C4H8N2O3 (P21/c): theory against experiment

Volume
- calculated, r2SCAN+rVV10: 8.02 Å³/atom
- lab: 8.33 Å³/atom (100 K, diffraction)